Calculated properties

MnPtPdNi (Pmmm, orthorhombic)
functional: vdW-DF-cx
formation energy: -0.2 eV/atom

MnFe2CoNi8 (P4mm, tetragonal)
functional: r2SCAN
remark: doubtful: it includes the strain energy of another functional's geometry
formation energy: -0.1 eV/atom

Mn2Co3Pd3 (P-4m2)
functional: MACE-MPA-0 (machine-learned potential)
formation energy: 0.0 eV/atom

In3Cu5O4 (Pm)
functional: PBEsol
formation energy: -0.4 eV/atom

Al3PAs2 (Imm2)
functional: revPBE
formation energy: -0.5 eV/atom

ScB5N6 (R32)
functional: LDA
remark: doubtful: it includes the strain energy of another functional's geometry
formation energy: -1.3 eV/atom

Li2PdH4 (I4/mmm, tetragonal)
functional: r2SCAN
formation energy: -0.4 eV/atom

LuYAl2O6 (Fm-3m, cubic)
functional: MACE-MPA-0 (machine-learned potential)
formation energy: -3.3 eV/atom

Au2PdSn (Fm-3m)
functional: PBEsol
formation energy: -0.2 eV/atom

Li11Gd2Pb5 (P-3m1, trigonal)
functional: PBE+U
formation energy: -0.3 eV/atom

EuPbS2 (R-3m, rhombohedral)
functional: PBEsol
formation energy: -1.4 eV/atom

Cd5MnSe2Te4 (Cm, monoclinic)
functional: revTPSS
remark: doubtful: it includes the strain energy of another functional's geometry
formation energy: -0.4 eV/atom

lanthanum aluminum germanide (I4_1md, tetragonal)
functional: TPSS
remark: doubtful: it includes the strain energy of another functional's geometry
formation energy: -0.7 eV/atom

CdZnS2 (P3m1, trigonal)
functional: MACE-MPA-0 (machine-learned potential)
formation energy: -0.7 eV/atom

CaCu5 (P6/mmm, hexagonal)
functional: SevenNet-0 (machine-learned potential)
formation energy: -0.1 eV/atom

CdHgZnSe3 (C2221)
functional: PBEsol
formation energy: -0.5 eV/atom

NiFe (P-6m2, hexagonal)
functional: WC
formation energy: 0.0 eV/atom

PNbO4 (Cmmm, orthorhombic)
functional: PBE
remark: doubtful: it includes the strain energy of another functional's geometry
formation energy: -2.0 eV/atom

YHf2Ta (Pmm2, orthorhombic)
functional: PET-OMat-S (machine-learned potential)
formation energy: 0.2 eV/atom

gallium antimonide (P6_3/mmc, hexagonal)
functional: r2SCAN
remark: doubtful: it includes the strain energy of another functional's geometry
formation energy: 0.1 eV/atom
experiment: GaSb (zincblende, F-43m): formation enthalpy -44 kJ/mol, or -0.228 eV/atom (298 K)

Ag2In2Si (Cm)
functional: PET-OMAD-S (machine-learned potential)
formation energy: 0.2 eV/atom

MoMn (R-3m, rhombohedral)
functional: PW91
remark: not the ground state; doubtful: it includes the strain energy of another functional's geometry
formation energy: 0.3 eV/atom

niobium pentachloride (P2_1/c, monoclinic)
functional: PBE+D3(BJ)
formation energy: -1.3 eV/atom
experiment: NbCl5 (C2/m): formation enthalpy -797.7 kJ/mol (at 298 K)

Cd2Zn6S7Se (Cm)
functional: PET-MAD-S 1.6 (machine-learned potential)
formation energy: -0.9 eV/atom